Computed values

* BiF5 (I4/m): HSE06@PBE (remark: doubtful) theoretical largest energy gap near the Fermi level 3.981 eV
* β-Si3N4, Sb(Si) center, substitution level 1/12: DFT-PBEsol theoretical largest energy gap near the Fermi level 1.771 eV, theoretical E_LUMO − E_HOMO 0.000 eV; vs experimental value: undoped Si3N4 (amorphous): band gap 5.0 eV (approximate value)
* Hf4Se3STe4, 2D slab: DFT-PBEsol (remark: doubtful: it includes the strain energy of another functional's geometry) ΔHf -1.1 eV/atom
* NiAgCu2(010) slab (P2_1/m), 7.9 Å thick: DFT-PBE (remark: doubtful) near-Fermi-level density of states (DOS, window half-width ≈ 0.2 eV) 0.528 states/eV per atom
* AgCu (R-3m), (11-20) surface, 6.9 Å film: DFT-r2SCAN ⟨dNN⟩ 2.590 Å, film thickness (nucleus to nucleus) 5.634 Å, shortest nearest-neighbor distance 2.457 Å
* Ga2AlInO6 (R3), Cd substituting for Ga (site 2 of 2), 1 in 8: DFT-PBE total spin magnetic moment of the cell 1 μ_B, maximum local spin moment 0.067 μ_B
* GaIn2B5N8 (Pm): DFT-r2SCAN (remark: doubtful) average ε∞ 5.639, static refractive index n(0) averaged over directions 2.375
* MgCdTi2O6 (R3), neutral Cd(Ti) center (site 1 of 2), 40-atom simulation cell, with respect to the elemental phases: MACE-MPA-0+D3(BJ) (machine-learned potential) E_f 9.0 eV
* Cr, (111) slab, roughly 7 Å in thickness, outermost Cr sites occupied by V: DFT (LDA) near-Fermi-level density of states (DOS, window half-width ≈ 0.2 eV) 1.070 states/eV per atom
* L12 Pd3Sn (Pm-3m), neutral Sn(i) center, simulation box of 32 atoms: DFT-PBE max. displacement of host atoms 0.655 Å
* K5Cl3Br2 (Immm): DFT-PBE (remark: doubtful: it includes the strain energy of another functional's geometry) ΔHf -2.1 eV/atom
* Ba2S3(110) slab (I4_1md), 6.5 Å thick: DFT-PBEsol ionisation energy 4.0 eV
* La2Sb(100) slab (I4/mmm), 9.3 Å thick: PET-OMat-S (machine-learned potential) γ_surf 0.6 J/m2
* ordered Si2.5Ge1.5C(100) slab (I-4m2), 3.6 Å thick: DFT (LDA) (remark: doubtful: it includes the strain energy of another functional's geometry) γ_surf 0.9 J/m2
* V2CO (R-3m): DFT (LDA) bulk modulus K 292 GPa
* Cs2LiInCl6 (Fm-3m): MACE-MPA-0 (machine-learned potential) cell volume per atom 29 A^3/atom; vs experimental value: Cs2LiInCl6 (R-3m): volume 28.02 Å³/atom (diffraction)
* Nb3CP2 (R32), As(P) center, substitution level 1/8: DFT-PBEsol lattice parameter a 5.627 Å, lattice constant c 9.434 Å, average distance from the dopant site to its 6 nearest neighbors 2.525 Å, per-atom volume change ΔV/V0 0.911 %
* NaLuS2(11-20) slab (R-3m), 3.8 Å thick: DFT (LDA) ionisation energy 5.9 eV
* Ba2Ta2O7 (Imma), neutral Cu(i) center, 44-atom simulation cell, with respect to the elemental phases: SevenNet-0+D3(BJ) (machine-learned potential) E_f 3.3 eV
* NbN, (10-10) slab, roughly 10 Å in thickness, outermost Nb sites occupied by In: DFT-PBEsol ⟨dNN⟩ 2.170 Å, separation of the outermost nuclei along the surface normal 10.55 Å, distance from a substituted site to the nearest host atom in the film 2.589 Å
* hcp Ni(0001) slab (P6_3/mmc), 16.1 Å thick: DFT (LDA) magnetization M 0.6 μB per atom
* NbW2MoS8 (P3m1), neutral Nb(W) center (site 1 of 2), simulation box of 36 atoms: rev-vdW-DF2 (remark: doubtful) near-Fermi-level density of states (DOS, window half-width ≈ 0.4 eV) 0.263 states/eV per atom
* LaSbTe(100) slab (P4/nmm), 10.9 Å thick: DFT-PBEsol ⟨dNN⟩ 3.108 Å, film thickness (nucleus to nucleus) 8.943 Å, shortest nearest-neighbor distance 3.006 Å
* Zr3SnO8 (I-42m): rigid-ion Morse (force field) cell volume per atom 11 A^3/atom
* Sn3Se2Te (P-3m1), Cl(Te) center, substitution level 1/4: DFT-PBEsol (remark: doubtful) substitution energy -0.1 eV
* Na2MnCl4 (Pbam): DFT-PBE theoretical E_gap 2.1 eV
* YbC6 (P6_3/mmc), neutral N(i) center, 56-atom supercell, C-rich conditions: RPBE (remark: doubtful: it includes the strain energy of another functional's geometry) E_f 1.3 eV
* TaMoSe4 (Cm), 2D slab, 1L: r2SCAN+rVV10 theoretical E_gap 0.0 eV
* NaCl-type HfC: DFT-PBE DOS at the Fermi level 0.145 states/eV per atom
* B2NP (R3m): DFT-HSE06 theoretical E_gap 1.1 eV
* ZrSn2S6 (C2/m), 2D slab, 2L: HSE06@PBE ionisation energy 7.2 eV
* Hf4TiC2N3 (Cm), Zr(Hf) center (site 2 of 4), substitution level 1/12: DFT-PBEsol near-Fermi-level density of states (DOS, window half-width ≈ 0.4 eV) 0.253 states/eV per atom